DFT (r2SCAN) run on TaMn2 intermetallic [#194] finished: magnetic moment = 0.0 μB/atom
DFT (r2SCAN) run on V8O [P42/mnm] finished: lowest principal value of ρe-ph at room temperature from r2SCAN with any correction for spin-orbit interaction = 24.46 μΩ·cm
DFT (r2SCAN) run on magnesium zirconium nitride (MgZrN2) [#141] finished: computed minimum vertical gap between the valence and conduction bands = 1.01 eV
TASK run on zinc tin oxide (ZnSnO2) [#36] finished: computed bandgap = 2.7 eV
Boltzmann equation in PET-MAD, on a structure that the potential relaxed and DFT didn't run on GaN (gallium nitride), temperature: 300, grain: 20 finished: off-diagonal fraction κOD/κL at room temperature (phonon Boltzmann transport, MLFF) = 0.07 %, fractional four-phonon scattering rate Γ4/Γ_tot of heat-carrying phonons at room temperature from the Boltzmann transport equation (BTE) using an ML interatomic potential = 6.3 %, phonon mean free path at which the normalized cumulative κL reaches 0.5 (BTE with an MLFF, T = 300 K) = 319.7 nm, lattice thermal conductivity κa at room temperature (Boltzmann transport, ML potential) = 214.16 W/m·K, lattice thermal conductivity along the b axis at room temperature from the Boltzmann transport equation with a machine-learning potential = 214.16 W/m·K, MLIP-based BTE lattice thermal conductivity along c at room temperature = 214.31 W/m·K [experiment: thermal conductivity = 2 W/(cm K), or 200 W/(m K) (single crystal, 1e+18 carriers per cm³, in the basal plane, 298 K, n-type, laser flash), thermal conductivity = 2 W/(cm K) (single crystal, 1e+18 carriers per cm³, along c, 298 K, n-type, laser flash)]
r2SCAN+U run on thallium vanadium oxide (TlV3O8) [#11] finished: heat of formation = -2.2 eV atom⁻¹
DFT (r2SCAN) run on BaAg8 [Cmmm] finished: shear modulus = 17 GPa, elastic modulus = 48 GPa
r2SCAN+rVV10 run on TaSi2P4 [#160] (remark: the magnetic order is undecided) finished: largest site-resolved magnetic moment = 0.18 μB, μ_0M_s = 0.00 T, magnitude of the spin polarization at the Fermi level = 0.00 %, FM stabilisation energy against the most favourable competing order = -4 meV per magnetic atom
DFT (r2SCAN) run on potassium tin antimonide (KSnSb) [#160], temperature: 300 finished: lattice contribution to the c-axis thermal conductivity at room temperature from Boltzmann transport theory at the r2SCAN level = 1.48 W/m·K
DFT (r2SCAN) run on silver copper tantalum telluride (AgCu2TaTe4) [#111] finished: heat of formation = -0.3 eV atom⁻¹
r2SCAN+rVV10 run on K4Te3S3(100) slab [#1] finished: specific surface energy = 0.3 J/m^2
DFT (r2SCAN) run on BeZrBC [#164] finished: shear modulus = 200 GPa, elastic modulus = 461 GPa
DFT (r2SCAN) run on gallium oxide (Ga3O4) [#12], (20-1) slab finished: specific surface energy = 0.7 J/m^2
hybrid DFT (HSE06) run on α-lithium metaborate finished: computed minimum vertical gap between the valence and conduction bands = 7.46 eV [experiment: optical gap = 7.56 eV (vacuum-UV transmission cutoff)]
DFT-PBEsol run on lithium iridium tin germanide (LiIr2SnGe2) [#194] finished: heat of formation = -0.4 eV atom⁻¹
DFT (r2SCAN) run on Ca2Mg2Cu6Zn9 intermetallic [#166] finished: elastic modulus = 109 GPa
r2SCAN+U run on NbCr2Y4SbO14 [#12] finished: average volume per atom = 12 A^3/atom
r2SCAN+rVV10 run on cesium tin bromide (CsSn2Br5) [#140] finished: average volume per atom = 34 A^3/atom [experiment: volume = 34.36 Å³/atom (diffraction)]
Boltzmann equation in PET-OMat, on a structure that the potential relaxed and DFT didn't run on Fe2GeO4 (iron orthogermanate) [#227], temperature: 300, grain: 50 finished: orientationally averaged lattice thermal conductivity κ_lat with grain-boundary scattering (d = 50 nm, T = 300 K, ML potential, BTE) = 7.12 W/m·K
DFT (r2SCAN) run on SmNiH4 [Cmcm] finished: crystallographic density Dx = 6.87 g/cc, formation energy with respect to competing phases = -23 meV per atom, electronic density of states at the Fermi level N(EF) = 0.15 per eV per atom
r2SCAN+rVV10 run on Be2TeSe [#122] finished: crystallographic density Dx = 4.75 g/cc, formation energy with respect to competing phases = 27 meV per atom, cohesive energy = 3.92 eV atom⁻¹
DFT (r2SCAN) run on AlCuOSe [#129] finished: heat of formation = -1.2 eV atom⁻¹
DFT (r2SCAN) run on copper gold niobium selenide (Cu3Au3Nb2Se8) [#160] finished: magnetic moment = 0.0 μB/atom
HSEsol run on silver nickel cobalt oxide (AgNiCoO4) [#4] finished: computed bandgap = 2.2 eV